With PET-OMat-S+D3(BJ) (machine-learned potential), we obtain for ordered Hg0.2Cd0.8S (I-4) an average volume per atom of 25.3 Å³ per atom.
Calculations on C5H4N2O3Te2 (P-1) with r2SCAN+D3(BJ)-ATM yield an average volume per atom of 13.9 Å³ per atom.
Calculations on CaGdSeS (P4mm) with HISS (remark: not the ground state) yield an average volume per atom of 23.6 Å³ per atom.
Calculations on intermetallic TaIr8 (I4/mmm) with GFN1-xTB (tight binding) yield an average volume per atom of 14.8 Å³ per atom.
With HSE06, we obtain for K2TiBr4I2 (C2/m) (pressure: 6 GPa) an average volume per atom of 27.8 Å³ per atom.
Calculations on TaW2MoSe8 (tantalum tungsten molybdenum selenide) (Imm2) with rev-vdW-DF2 yield an average volume per atom of 20.9 Å³ per atom.
Calculations on scandium dodecaboride (Fm-3m) with MACE-MPA-0 (machine-learned potential) yield an average volume per atom of 7.8 Å³ per atom. Experimentally, ScB12 (Fm-3m) has a volume of 7.80 Å³/atom (diffraction).
Calculations on intermetallic YZnAl4 (F-43m) with r²SCAN yield an average volume per atom of 19.0 Å³ per atom.
With r²SCAN, we obtain for Al4B2N2As3P (P1) an average volume per atom of 14.9 Å³ per atom.
Calculations on intermetallic Cu2NiSn (P4/mmm) with HSE06 yield an average volume per atom of 13.7 Å³ per atom. As measured, Cu2NiSn (Fm-3m) has a volume of 13.26 Å³/atom (diffraction).
With MACE-MPA-0 (machine-learned potential), we obtain for scheelite-type PbWO4 (I41/a) an average volume per atom of 15.9 Å³ per atom. Experimentally, it has a volume of 14.91 Å³/atom (diffraction).
Calculations on intermetallic Ti4CdAg (Pmmn) with HSE06 yield an average volume per atom of 17.8 Å³ per atom.
Calculations on PtCo2Ge2 (platinum cobalt germanide) (P4/mbm) with MACE-MPA-0 (machine-learned potential) yield an average volume per atom of 13.0 Å³ per atom.
Calculations on intermetallic Zr3TaAu8 (Immm) with r²SCAN yield an average volume per atom of 18.1 Å³ per atom.
With HSE06, we obtain for YZrSbO6 (P312) an average volume per atom of 13.3 Å³ per atom.
With PBEsol, we obtain for intermetallic Ti3AuIn2 (P4/mmm) (biaxial ε_∥ = -3%, (001) plane) an average volume per atom of 17.3 Å³ per atom.
With PBEsol, we obtain for LaYLu2O6 (P4/mmm) an average volume per atom of 14.6 Å³ per atom.
Calculations on germanium-III (biaxial ε_∥ = +1%, (001) plane) with HSE06 yield an average volume per atom of 20.9 Å³ per atom. Experiment gives unstrained Ge (P43212) a volume of 20.45 Å³/atom (diffraction).
With PBEsol, we obtain for HfV3O8 (C2/m) an average volume per atom of 10.3 Å³ per atom.
With r²SCAN, we obtain for La2CoFeSi4 (lanthanum cobalt iron silicide) (Amm2) an average volume per atom of 17.9 Å³ per atom.
Calculations on silver(I) phosphide (Pm-3m) with r²SCAN yield an average volume per atom of 27.2 Å³ per atom.
With PBEsol, we obtain for RbCdInI4Br2 (C2) (biaxial ε_∥ = -0.75%, (001) plane) an average volume per atom of 41.0 Å³ per atom.
With r²SCAN, we obtain for ordered SnSe0.8Te0.2 (I4/mmm) an average volume per atom of 28.3 Å³ per atom.
Calculations on K2MgC2O6 (R-3m) with r²SCAN yield an average volume per atom of 12.0 Å³ per atom.